First-principles data

TaVGe2Si2 [Cm] by PET-OMAD-S (machine-learned potential) -> bulk modulus 159 GPa
GaSb [P63mc], cell parameters taken from InSb by PBEsol (remark: doubtful) -> elastic constant C44 19.16 GPa, Poisson's ratio (Hill average) 0.053, longitudinal speed of sound in a polycrystal 3.175 km/s, transverse speed of sound in a polycrystal 2.181 km/s, elastic Debye temperature 216.8 K [observed: unstrained GaSb (F-43m): Poisson's ratio 0.248 (isotropic average of measured elastic constants), longitudinal speed of sound 4.3 km/s, transverse speed of sound 2.52 km/s, Debye temperature 266 K]
InLi3O2 [Cmme] by PBE -> formation energy -1.3 eV per atom
LaH3O3 [P63], cell parameters taken from YH3O3 by PBEsol -> lowest optical phonon at the zone centre (negative if imaginary) 132.1 cm⁻¹, mean electronic relative permittivity 3.846, long-wavelength refractive index (mean over directions) 1.961, birefringence (extraordinary less ordinary index) 0.042 [observed: unstrained LaH3O3 (high-density form): refractive index 1.76 (at 589 nm, mean index, birefringent)]
CsAu3AsCl [P3m1] by PBE (remark: without LO-TO splitting) -> highest zone-center phonon frequency 249 cm⁻¹
TiReS2Se2 [P-6m2] by r2SCAN (remark: doubtful: it includes the strain energy of another functional's geometry) -> formation energy -0.8 eV per atom
ScNbO4 [P21] by MACE-MPA-0 (machine-learned potential) -> lowest optical phonon at the zone centre (negative if imaginary) 109.5 cm⁻¹
LaYBr3Cl3 [P-6], +2.25% biaxial strain in (0001), no Poisson relaxation by r2SCAN (remark: doubtful) -> mean electron effective mass 3.45 electron masses